First-principles data

formula & symmetry & case & theory & remark & result & experimental value \\
\hline
Ti2ZrS3Se3 & P3m1, trigonal & - & DFT (LDA) & - & V/N 19.7 Å³ per atom & - \\
W2TeO9 & Cmmm, orthorhombic & - & MACE-MPA-0 (machine-learned potential) & without LO-TO splitting & highest-frequency Γ mode without LO–TO splitting 913 cm-1 & - \\
TiO2 & P3221 & - & DFT-PBE & - & V/N 20.2 Å³ per atom & TiO2 (P42/mnm): volume = 10.41 Å³/atom (diffraction) \\
NaBiHf2O6 & P4mm, tetragonal & - & DFT-r2SCAN & - & electron effective mass m* 0.96 mₑ & - \\
wurtz-stannite Li2CdSnS4 & - & +3.6% equibiaxial strain in (001) & DFT-PBEsol & - & hole effective mass mh* harmonically averaged over directions 0.559 mₑ; strain energy per atom 12.33 meV/atom; average in-plane stress (σxx + σyy)/2 (tensile > 0) 2.335 GPa & - \\
Sr2CaTi2O7 & I4mm & - & vdW-DF-cx & - & hole effective mass mh* harmonically averaged over directions 1.329 mₑ & - \\
AgPd & P3m1 & +2.4% biaxial strain in the (11-20) plane & PET-OMat-S (machine-learned potential) & - & strain energy per atom 10.77 meV/atom; average in-plane stress (σxx + σyy)/2 (tensile > 0) 4.319 GPa & - \\
TaVO5 & I4mm & - & optB88-vdW & - & V/N 17.3 Å³ per atom & TaVO5 (Pnma): volume = 16.19 Å³/atom (diffraction) \\
ordered Ga0.25Sc0.5In0.25N & I4/mmm, tetragonal & - & DFT-PBEsol & - & ΔHf -0.97 eV/atom & - \\
ordered Hf0.5Zr0.25Ti0.25O2 & C2/m, monoclinic & -0.75% equibiaxial strain in (001) & DFT-PBE & - & lattice parameter a 9.528 angstrom; cell length b 6.308 angstrom; unit-cell parameter c 4.869 angstrom; D_calc 7.082 g cm⁻³; mean nearest-neighbor separation 2.024 angstrom; minimum distance from Hf to its nearest neighbors 2.060 angstrom & - \\
ScInSi2O7 & C2, monoclinic & - & SevenNet-l3i5 (machine-learned potential) & - & bulk elastic modulus 153 GPa & - \\
half-Heusler YPtSb & - & +1% equibiaxial strain in (001) & r²SCAN+SOC & - & V/N 24.0 Å³ per atom & unstrained YPtSb (F-43m): volume = 23.05 Å³/atom (diffraction) \\
WTeMoO9 & P3m1, trigonal & [0001], [1-100] shear strain component = +1.5% & CHGNet 0.3.0 (machine-learned potential) & - & strain energy per atom 1.706 meV/atom; shear stress τ 2.598 GPa & - \\
GaTe & - & sheet & DFT-PBE & - & valence band maximum below the vacuum level 5.30 eV & - \\
Ca2FeSbO6 & P21/m, monoclinic & - & HSE03 & not the ground state & highest spin moment of any atom 4.231 Bohr magnetons & - \\
CaPbS2 & R-3m, rhombohedral & - & DFT-PBE & - & V/N 25.2 Å³ per atom & - \\
ZrGeTe & P4/nmm & - & rev-vdW-DF2 & - & calculated VBM–CBM gap 0.00 eV & band gap = 0 eV (tetragonal ZrSiS-type (PbFCl-type), metallic, no gap) \\
ordered Ga0.5Al0.5N & P3m1, trigonal & -3% equibiaxial strain in (0001) & B3LYP & - & calculated minimum direct energy gap 4.601 eV & - \\
VRuO4 & Cmmm, orthorhombic & -2.4% [001] uniaxial strain & DFT-r2SCAN & doubtful: it includes the strain energy of another functional's geometry & strain energy per atom 3.741 meV/atom & - \\
IrNi3Si4 & Pm, monoclinic & - & MACE-MPA-0 (machine-learned potential) & without LO-TO splitting & highest-frequency Γ mode without LO–TO splitting 393 cm-1 & - \\
Sn2BiTaO6 & P4/mmm, tetragonal & with the lattice vectors of Pb2BiTaO6 & DFT-r2SCAN & - & N(E) within ~0.2 eV of EF 0.200 states/eV per atom & - \\
ordered MgGe0.5Si0.5O3 & Cc, monoclinic & +3.6% strain along the [010] axis, no transverse cell relaxation & TPSS & doubtful & hole effective mass mh* harmonically averaged over directions 4.137 mₑ & - \\
CsCl-type RbI & Pm-3m, cubic & - & DFT (LDA) & - & mean high-frequency relative permittivity 3.556; n_avg (long-wavelength limit, mean over directions) 1.886; ne − no 0.000 & RbI (rock salt, Fm-3m): electronic permittivity = 2.61; RbI (rocksalt, Fm-3m): refractive index = 1.65 (single crystal) \\
KCo2Zn9 & P6/mmm, hexagonal & - & MACE-MPA-0 (machine-learned potential) & - & Voigt–Reuss–Hill shear modulus 16.65 GPa; E_Hill 43.41 GPa; C11 63.60 GPa; C12 39.14 GPa; C13 26.06 GPa; C33 39.69 GPa & - \\